Simulation summary

Crystal & Symmetry & System & experimental value & Theory & Remark & Result \\
\hline
SeO2 & Pmc2_1, No. 26 & - & SeO2 (P42/mbc): volume = 14.58 Å³/atom (139 K, diffraction) & rev-vdW-DF2 & doubtful: it relaxed to a cell whose proportions differ from the given one's by over 8% & atomic volume 14 A^3/atom \\
lithium lanthanum ruthenium oxide (LiLa2RuO6) & P2_1/c, No. 14 & uniaxially strained by +2% along [100] & unstrained LiLa2RuO6 (P21/c): volume = 12.20 Å³/atom (diffraction) & PET-OMat-S+D3(BJ) (machine-learned potential) & - & atomic volume 12 A^3/atom \\
Mn-Co-Al-Ga compound MnCo2Al2Ga2 & F222, No. 22 & - & - & PET-OMat-S (machine-learned potential) & - & atomic volume 13 A^3/atom \\
Mg-Cd-Ga compound MgCd3Ga5 & Fmm2, No. 42 & - & - & HSEsol & - & average DOS within approximately ±0.2 eV of the Fermi level 0.321 states/eV per atom \\
ordered RbAlSe1.5S0.5 & P1, No. 1 & at 1 gigapascals & - & r²SCAN & - & atomic volume 29 A^3/atom \\
lithium strontium arsenide (Li4SrAs2) & R-3m, No. 166 & - & - & GGA-PBEsol & - & average electron effective mass 0.38 m_e \\
In2GaTeSe2 & Cm & -3% uniaxial strain along [100], other dimensions held & - & r2SCAN+D3(BJ) & - & computed smallest direct gap 0.968 eV \\
scandium ruthenium carbide (ScRuC2) & P4/nmm, No. 129 & lattice fixed to that of ScFeC2 & - & r²SCAN & - & average DOS within approximately ±0.2 eV of the Fermi level 0.393 states/eV per atom; Hill-averaged shear modulus G_H 110.7 GPa; Hill Young's modulus E_H 299.3 GPa; elastic tensor component C11 514.8 GPa; elastic tensor component C12 350.1 GPa; elastic tensor component C13 191.0 GPa \\